MACE-MPA-0 (machine-learned potential) gives Sc substituting for Zr in Tl2PbZrSe4 (C2/c) (1 in 4) a substitution energy E$_{sub}$ of -0.38 eV.
DFT (LDA) predicts that the (101) surface of ScTi2Ga4 (I4/mmm) (8.3 Å film) (remark: doubtful: it includes the strain energy of another functional's geometry) has a surface energy γ of 1.69 J/m².
SevenNet-0 (machine-learned potential) predicts that a (110)-oriented Mo$_{4}$Cr$_{5}$ surface (#139) (6.3-Å-thick slab) has a surface energy γ of 2.63 J/m².
DFT-HSE06 gives Pd on the Al site in Co$_{2}$AlSi$_{2}$ (#164) (1 of 6 replaced) (remark: doubtful) a substitution energy E$_{sub}$ of 2.08 eV.
DFT-r2SCAN gives Ni$_{6}$Ag$_{2}$Co$_{3}$CuSn$_{4}$ (#8) a total magnetic moment per atom of 0.34 μB/atom.
DFT-r2SCAN gives neutral antisite Co on the Cu sublattice in Co$_{7}$Cu (#225) (32-atom simulation cell) an average DOS within approximately ±0.4 eV of the Fermi level of 0.828 states/eV per atom, an electron spin polarization in an energy window around E$_{F}$ of -68.94 %, a total magnetic moment per cell of 53.24 μB and a largest atomic spin magnetic moment of 1.932 μB.
TPSS gives Ti$_{4}$Rh$_{4}$As$_{3}$P (#215) a m$_{e}$* of 0.61 mₑ.
vdW-DF3-opt2 predicts that GaAl$_{2}$P$_{2}$As (#8) has a computed widest DOS gap near the Fermi level E$_{F}$ of 1.464 eV and a computed gap between the highest occupied and lowest unoccupied levels of 1.464 eV.
As measured, Cu2ZnI4 (I-42m) has a band gap of 3.1 eV (film, optical absorption). sX-LDA predicts that a (101)-oriented Cu$_{2}$ZnI$_{4}$ surface (#121) (10.6-Å-thick slab) has a computed minimum direct band gap of 3.500 eV.
MGGAC gives CoTaNbSe6 (Cm) an average DOS within approximately ±0.4 eV of the Fermi level of 0.387 states/eV per atom.
TASK gives a (001)-oriented MoFe$_{4}$ surface (#139) (14.5-Å-thick slab) (remark: doubtful) a total magnetic moment per atom of 2.22 μB/atom.
DFT-r2SCAN predicts that Zr on the Mo site in MoAl$_{5}$ (#167) (1 of 8 replaced) has an average DOS within approximately ±0.4 eV of the Fermi level of 0.220 states/eV per atom.
PBEsol+SOC predicts that YNpSb$_{2}$ (#123) has a computed energy gap of 0.00 eV.
DFT-PBEsol predicts that Sc$_{4}$Pd$_{2}$CuIn (#166) has an average DOS within approximately ±0.4 eV of the Fermi level of 0.780 states/eV per atom.
BEEF-vdW predicts that a neutral H vacancy in RbK₂IrH₆ (No. 225) (30-atom cell) has a total magnetic moment per cell of 1 μB and a largest atomic spin magnetic moment of 0.330 μB.
SG4 predicts that LaPtNi$_{2}$Pd$_{2}$ (#65) has an average volume per atom of 16.3 Å^3/atom.